Calculated properties

TiNi₄Ga [Cmmm] (with the lattice vectors of ScNi₄Ga) was studied in r²SCAN+SOC, where its electronic density of states near the Fermi level (within about 0.2 eV) equals 0.807 states/eV per atom.
SnGe₃S₈ [P-4] was studied in PET-MAD-S 1.6 (machine-learned potential), where its softest optical mode frequency at q = 0 (negative if unstable) equals 62.53 cm-1, its average lattice thermal conductivity at 300 K equals 4.212 W m-1 K-1, its lattice thermal conductivity perpendicular to the c axis at 300 K equals 3.827 W m-1 K-1, its c-axis phonon thermal conductivity κph at T = 300 K equals 4.983 W m-1 K-1 and its average lattice thermal conductivity of the isotopically pure crystal at 300 K equals 4.293 W m-1 K-1.
Rh2CdPb3 [Fmmm] was studied in PET-MAD-S 1.6 (machine-learned potential) (remark: without LO-TO splitting), where its highest Γ-point phonon frequency equals 168 cm-1.
Cd₄ZnSTe₄ [R3m] was studied in r2SCAN, where its calculated smallest direct gap equals 0.771 eV.
TiSi₂C₃ [P3m1] (with the lattice vectors of TaSi₂C₃) was studied in r2SCAN (remark: without LO-TO splitting), where its highest Γ-point phonon frequency equals 788 cm-1.
platinum digermanide [Pnnm] was studied in r2SCAN, where its electronic density of states near the Fermi level (within about 0.2 eV) equals 0.336 states/eV per atom, its isotropically averaged Drude plasma energy equals 4.334 eV and its ⟨ρλ⟩ (orientational average) equals 17.11 10⁻¹⁶ Ω m².
Ag₂HgSnS₃Te [Cm] was studied in r2SCAN, where its ΔHf equals -0.28 eV atom⁻¹.
lithium orthovanadate [P-43m] was studied in vdW-DF, where its calculated smallest direct gap equals 3.656 eV. Experiment gives Li3VO4 (Pmn21) an optical gap of 3.87 eV (single crystal, UV-visible transmission edge).